1. Ti3MoN2 (titanium molybdenum nitride) in Imm2, (010) surface plane, 8.3 Å film: optB86b-vdW (remark: doubtful: it includes the strain energy of another functional's geometry) surface formation energy 2.21 J m⁻²
2. MoPt, (001) film, about 10 Å thick ({10-10} on the underlying hexagonal axes), with Ag for the outermost Pt: vdW-DF-cx electronic density of states near the Fermi level (within about 0.2 eV) 1.038 states/eV per atom
3. wurtzite InN in P6_3mc: PET-OMat-S (machine-learned potential) volume 16.1 Å3/atom [lab value: volume 15.39 Å³/atom (diffraction)]
4. lautite (CuAsS) in Pnma, (010) surface plane, 3.8 Å film: PBE electronic density of states near the Fermi level (within about 0.2 eV) 0.180 states/eV per atom
5. (111)-oriented Ni surface in Fm-3m, 6.1 Å film: PBE electronic density of states near the Fermi level (within about 0.2 eV) 1.899 states/eV per atom, spin polarisation of the electronic states near the Fermi level -82.80 %, maximum local spin moment 0.687 Bohr magnetons
6. HgZnSeTe in P3m1: SevenNet-l3i5 (machine-learned potential) incompressibility 40 GPa
7. Zn3GaBN4 in Cc: PET-OMAD-S+D3(BJ) (machine-learned potential) incompressibility 92 GPa
8. W2S3Se in Cm, sheet, 1 layer: PBEsol (remark: doubtful) electron affinity (EA) 3.79 eV